Calculated properties

Formula  Space group  Case  Functional  Remark  Result  measured
Mg2ZnO3  P-3m1  -  r2SCAN  -  a 2.989 Å; lattice parameter c 7.302 Å; mass density 4.762 g/cm3; mean nearest-neighbour distance 2.101 Å; shortest Zn–neighbor distance in the first coordination shell 2.137 Å; maximum distance from Zn to its first-shell neighbors 2.137 Å  -
ordered W₀.₅Mo₀.₅  Cmme, orthorhombic  P = 6 GPa  PBEsol  -  maximum distance from W to its first-shell neighbors 2.720 Å; change in cell volume -1.876 %  -
pyrochlore La₂Sn₂O₇  -  -4.5% (001) biaxial strain  PET-MAD-S 1.6+D3(BJ) (machine-learned potential)  -  energy difference ΔE with respect to the unstrained lattice 52.36 meV/atom; ⟨σ∥⟩ (tension positive) -14.05 GPa  -
VMn₂Tl  Fm3̄m, cubic  -  PBEsol  doubtful  K0 111 GPa  -
SrRuO₃  P4/mmm, tetragonal  -  PET-OMat-S (machine-learned potential)  -  mean atomic volume 13 A^3/atom  SrRuO3 (Pnma): volume = 12.08 Å³/atom (diffraction)
ZrPtS₄  P2/m, monoclinic  -  PET-MAD-S 1.6+D3(BJ) (machine-learned potential)  -  Hill shear modulus 24.64 GPa; E_VRH 60.91 GPa; polycrystalline Poisson's ratio ν (Hill average) 0.236  -
Sn₂S₃O₁₂  R3̄, rhombohedral  -3% biaxial strain parallel to (0001), zero out-of-plane strain  rev-vdW-DF2  -  energy difference ΔE with respect to the unstrained lattice 8.411 meV/atom; ⟨σ∥⟩ (tension positive) -2.814 GPa  -
ScSbSe3  R3m  -  r2SCAN  -  electron band mass 0.75 mₑ  -
Mg3CdGe2Si2N8  P1  on the lattice of Mg3ZnGe2Si2N8  HSE06@PBE  -  theoretical band gap Eg 4.0 eV  -
ordered Si₀.₅Ge₀.₄Sn₀.₁  R3m, rhombohedral  P = 1 GPa  r2SCAN  -  mean atomic volume 22 A^3/atom  -
SnSi₅C₆  P3m1, trigonal  -2% uniaxial strain parallel to [0001]  PBE  -  energy difference ΔE with respect to the unstrained lattice 6.939 meV/atom; uniaxial stress (+ tensile, − compressive) -9.710 GPa  -
ThCr2Si2-type BaCo₂As₂  -  AFM, alternating (001) planes  LDA  doubtful: it includes the strain energy of another functional's geometry  relative energy (reference: run with ferromagnetic initial moments) 1.62 meV per Co atom  -
WO3  Pm-3m  -  GW (G0W0@PBE)  -  theoretical minimum direct band gap 2.139 eV  WO3 (P21/c): smallest direct gap = 3.5 eV (direct optical gap, photoelectrochemical)
Ni2InSb  Pmn21  -4.5% uniaxial strain along [001], other dimensions held  r2SCAN  -  average DOS within approximately ±0.2 eV of the Fermi level 0.412 states/eV per atom  -
Na₂ZnSiSe₄  P3̄m1, trigonal  -  PBE+D3(BJ)  -  heat of formation -0.3 eV/atom  -
LiAlSi  P4/nmm  -  PBEsol  -  mass density 1.967 g/cm3; mean nearest-neighbour distance 2.579 Å; a 3.978 Å; lattice parameter c 6.616 Å; average Li-site bond length (13 nearest neighbors) 3.095 Å  -
TiW₂NbSi₄  Pmm2, orthorhombic  +1% uniaxial strain parallel to [010]  BLYP  doubtful: it relaxed to a cell whose proportions differ from the given one's by over 8%  average DOS within approximately ±0.2 eV of the Fermi level 0.569 states/eV per atom; energy difference ΔE with respect to the unstrained lattice 0.312 meV/atom; uniaxial stress (+ tensile, − compressive) 0.546 GPa  -
Bi2S3  -  sheet  PBE+D3(BJ)  -  heat of formation -0.4 eV/atom  -
ordered Sn₀.₅Si₀.₅O₂  Cc, monoclinic  +1.2% uniaxial strain parallel to [010]  HSE06@PBE  -  theoretical band gap Eg 4.9 eV  -
Mo₂GaC MAX phase  -  -1.6% uniaxial strain parallel to [11̄00]  PET-OMat-S (machine-learned potential)  -  mean atomic volume 13 A^3/atom  -
TaInPI  -  nanosheet  PBE  -  a 3.528 Å; mean nearest-neighbour distance 2.627 Å; z_max − z_min of the atomic positions 6.106 Å  -
stannite Cu₂ZnSnS₄  -  +0.8% uniaxial strain parallel to [001]  r2SCAN  -  energy difference ΔE with respect to the unstrained lattice 0.208 meV/atom; uniaxial stress (+ tensile, − compressive) 0.439 GPa  -
MnFeNi  Cm, monoclinic  -  PET-OMat-S (machine-learned potential)  -  heat of formation 0.0 eV/atom  -
MoN  P6₃/mmc, hexagonal  [112̄0]–[11̄00] shear strain: +4.5%  MACE-MPA-0 (machine-learned potential)  -  energy difference ΔE with respect to the unstrained lattice 12.32 meV/atom; τ 8.773 GPa  -